When andradite garnet Fe2Ca3Si3O12 is calculated with r2SCAN+rVV10, the Fe spin magnetic moment ms is 3.98 Bohr magnetons.

We ran optB88-vdW on MgCu2-type Al2La and found that its volume is 22.5 Å³/atom.

We ran r2SCAN+rVV10 on OsCa3LiO6 (R-3c) and found that its Os spin magnetic moment ms is 1.30 Bohr magnetons. As measured, OsCa3LiO6 (R-3c) has an ordered moment of 2.2 μB (for Os, neutron powder diffraction).

We ran mTASK on InF3 (R-3c) (using the r²SCAN-relaxed structure) and found that its computed band gap Eg is 7.04 eV. Experimentally, it has a band gap of 8.2 eV.

When SrFe2As2 (I4/mmm) is calculated with PBE+U (remark: the highest of several in any direction), the longitudinal optical phonon frequency at the Γ point is 244 cm⁻¹.

We ran HSE06 on CaFe2O4-type In2SrO4 and found that its E_form is -2.01 eV per atom.

When Cr (Im-3m) is calculated with r2SCAN, at 300 K with vibrations, the volume is 13.2 Å³/atom. As measured, it has a volume of 11.99 Å³/atom (diffraction).

We ran revPBE on Na2Te (Fm-3m) and found that its E_form is -0.95 eV per atom. Measurements on Na2Te (Fm-3m) find a formation enthalpy of -84 kcal/mol (298 K).

When In3Pd2 (P-3m1) is calculated with vdW-DF-cx, the volume is 19.7 Å³/atom.

When α-Sb5O7I is calculated with GGA-PBE, the E_form is -1.18 eV per atom.

We ran SCAN on strontianite (SrCO3) (Pnma) and found that its computed band gap Eg is 5.12 eV.

We ran BEEF-vdW on body-centered orthorhombic BeH2 and found that its compression modulus is 22 GPa.